Formula & Space group & Theory & Remark & Result & observed \\
\hline
orthorhombic BaHgSe$_2$ & Cmc2$_1$ & r²SCAN+rVV10 & - & theoretical smallest valence-to-conduction band separation at the same k-point 2.06 eV & BaHgSe2 (Pmc21): band gap = 1.56 eV (optical diffuse reflectance spectroscopy) \\
trigonal FeNbI$_6$ & P$\bar{3}$1m & r²SCAN+U & - & theoretical smallest valence-to-conduction band separation at the same k-point 0.17 eV & - \\
LiF & - & hybrid DFT (HSE06) & - & theoretical smallest valence-to-conduction band separation at the same k-point 11.67 eV & band gap = 13.7 eV (single crystal, optical absorption) \\
Li2CeAs2 & P-3m1 & hybrid DFT (HSE06) & - & theoretical smallest valence-to-conduction band separation at the same k-point 1.61 eV & - \\
Ca3AsBr3 & Pm-3m & hybrid DFT (HSE06) & - & theoretical smallest valence-to-conduction band separation at the same k-point 2.49 eV & - \\
orthorhombic BaMn$_3$O$_4$ & Pmn2$_1$ & PBE+U & - & theoretical smallest valence-to-conduction band separation at the same k-point 1.42 eV & - \\
rhombohedral NaLa$_3$ZnO$_6$ & R$\bar{3}$c & r²SCANh & - & theoretical smallest valence-to-conduction band separation at the same k-point 4.93 eV; density ρ 6.58 g/cm^3; E$_{compound}$ − E$_{competing}$ phases 9 meV atom⁻¹ & - \\
Rb3AcV2O8 & P-3m1 & hybrid DFT (HSE06) & - & theoretical smallest valence-to-conduction band separation at the same k-point 5.20 eV & - \\
NaEr(PO4)F & C2/m & hybrid DFT (HSE06) & 4f levels left out & theoretical smallest valence-to-conduction band separation at the same k-point 7.81 eV & - \\
tetragonal BaCu$_2$S$_2$ & I4/mmm & r²SCAN+rVV10 & - & theoretical smallest valence-to-conduction band separation at the same k-point 0.68 eV & BaCu2S2 (α, Pnma): band gap = 2.3 eV \\
trigonal Ba$_2$Be$_4$Al$_2$O$_9$ & P3 & DFT (r2SCAN) & - & theoretical smallest valence-to-conduction band separation at the same k-point 4.82 eV & - \\
Li2Mn3F12 & C2 & DFT (PBE) & - & theoretical smallest valence-to-conduction band separation at the same k-point 0.44 eV & - \\